Simulation summary

Task: estimate the GGA-PBEsol result for Pd3MgCu2 in P-3m1.
Answer: calculated bandgap 0.0 eV

Q: What does GGA-PBEsol give for trigonal VBaAsO6 in P312?
A: The mean atomic volume is 14 Å3/atom.

Q: What does GGA-PBEsol give for tetragonal CuMn in P4/mmm (remark: doubtful: it relaxed to a cell whose proportions differ from the given one's by over 8%)?
A: The mean atomic volume is 12 Å3/atom.

Task: estimate the HSE06 hybrid DFT result for trigonal Ti4CAs2N in P-3m1.
Answer: density of states N(E) averaged over approximately EF ± 0.2 eV 0.371 states/eV per atom

Task: estimate the r2SCAN+rVV10 result for tetragonal NiPdGe in P4/nmm ([001] axis strained uniaxially by -0.5%).
Answer: mean atomic volume 13 Å3/atom

Task: estimate the PET-MAD-S 1.6 (machine-learned potential) result for tetragonal ZnCaBa in P4/mmm.
Answer: mean atomic volume 36 Å3/atom

Task: estimate the PET-OMAD-S (machine-learned potential) result for orthorhombic niobium disilicide in Cmcm.
Answer: lowest Γ-point phonon frequency excluding acoustic modes (imaginary reported as negative) 120.1 cm-1

Q: What does HSEsol give for cubic Nb3TiCN3 in Pm-3m?
A: The mean atomic volume is 10 Å3/atom.

Q: What does PBEsol on HSE06 bands + spin-orbit coupling give for trigonal ordered MgS0.5Te0.5 in P3m1?
A: The direction-averaged μe at 300 K is 211.7 cm2/V·s, the basal-plane electron mobility at 300 K is 207.3 cm2/V·s, the μe along c at 300 K is 220.3 cm2/V·s, the p-type carrier mobility at 300 K (orientational average) is 34.21 cm2/V·s and the basal-plane hole mobility at 300 K is 50.65 cm2/V·s.

Task: estimate the r2SCAN meta-GGA result for monoclinic MgMnSr2O2Se2 in Cm.
Answer: heat of formation -2.2 eV per atom

Task: estimate the r2SCAN meta-GGA result for rhombohedral ordered Sn0.6Si0.1Ge0.3 in R3m.
Answer: calculated bandgap 0.0 eV

Q: What does SevenNet-0 (machine-learned potential) give for orthorhombic NbTaHfC3 in Imm2 ([100] axis strained uniaxially by -1%)?
A: The E_strained − E_unstrained is 1.127 meV/atom and the uniaxial normal stress (compression negative) is -3.092 GPa.

Task: estimate the M06-HF result for rhombohedral GaSbO3 in R3m.
Answer: calculated Eg^dir 11.02 eV

Q: What does GGA-PBEsol give for cubic InPd7 in Fm-3m?
A: The G_VRH is 54.90 GPa, the Hill Young's modulus EH is 150.2 GPa, the C11 is 230.2 GPa, the C12 is 169.1 GPa, the C44 is 81.29 GPa and the Poisson's ratio νH in the Hill approximation is 0.368.

Q: What does MACE-MPA-0 (machine-learned potential) give for zircon scandium orthovanadate (under 2 GPa)?
A: The lowest Γ-point phonon frequency excluding acoustic modes (imaginary reported as negative) is 117.0 cm-1.

Task: estimate the r2SCAN meta-GGA result for triclinic ordered Ag2SnSe1.5S0.5Te in P1.
Answer: mean atomic volume 29 Å3/atom

Task: estimate the r2SCAN+rVV10 result for tetragonal ZnCuSr in P4/nmm.
Answer: mean atomic volume 23 Å3/atom

Task: estimate the SCAN+rVV10 result for Sn3Si2Ge in Cm (remark: doubtful: it includes the strain energy of another functional's geometry).
Answer: SnGe–SnSi mixing energy (Imm2 endmembers as reference) 14.65 meV/atom

Task: estimate the HSE06 hybrid DFT result for Nb6NiPt in Pm-3.
Answer: compression modulus 212 GPa

Q: What does HISS give for orthorhombic GaZnVHf in F222?
A: The mean atomic volume is 16 Å3/atom.

Q: What does r2SCAN meta-GGA give for orthorhombic Mo2WTaN4 in Amm2?
A: The intrinsic resistivity at 300 K is 49 μΩ cm.

Q: What does r2SCAN meta-GGA give for coesite (silicon(IV) oxide) (-0.5% isotropic strain within the (010) plane)?
A: The lowest Γ-point phonon frequency excluding acoustic modes (imaginary reported as negative) is 81.80 cm-1, the relative permittivity εr (electronic contribution, averaged over directions) is 2.544 and the n∞ (orientational average) is 1.595.
In experiments on unstrained SiO2 (amorphous), the electronic permittivity is 2.13. In experiments on unstrained SiO2 (coesite, monoclinic, C2/c), the refractive index is 1.599 (at 589 nm).

Q: What does PBEsol+D3(BJ) give for cubic mercury(II) telluride in F-43m ([110] axis strained uniaxially by -0.5%)?
A: The mean atomic volume is 33 Å3/atom.
Experimentally, unstrained HgTe (F-43m) has a volume of 33.85 Å³/atom (diffraction).

Q: What does SevenNet-l3i5 (machine-learned potential) give for rhombohedral Mo2Si3C5 in R3m ([0001] axis strained uniaxially by -1%)?
A: The mean atomic volume is 11 Å3/atom.